According to SevenNet-0 (machine-learned potential), orthorhombic InGaPSb [Pmm2] (under biaxial strain of +2.4% in the (100) plane) has a volume of 28.7 Å³/atom.

According to GGA-PBEsol, hexagonal Li8SnO6 [P63cm] has a volume of 9.9 Å³/atom. In experiments on Li8SnO6 (R-3), the volume is 8.77 Å³/atom (diffraction).

At the GGA-PBE level, CuAu-ordered Ga2AsP [P-4m2] (under biaxial strain of +1% in the (001) plane) shows a volume of 22.5 Å³/atom.

At the GGA-PBEsol level, rhombohedral Cs2LiCoF6 [R-3m] shows a volume of 15.5 Å³/atom.

At the GGA-PBEsol level, orthorhombic PdHg2Zn [Pmm2] (under biaxial strain of +3% in the (001) plane) shows a volume of 17.6 Å³/atom.

At the WC level, cubic Ca3In [Fm-3m] (under biaxial strain of -1% in the (001) plane) shows a volume of 30.8 Å³/atom.

At the PBE+U level, monoclinic K2Ti7Cr2O19 [C2/m] shows a volume of 12.2 Å³/atom.

According to r²SCAN, wurtzite LiBr [P63mc] has a volume of 25.3 Å³/atom. Experiment gives LiBr (Fm-3m) a volume of 20.81 Å³/atom (diffraction).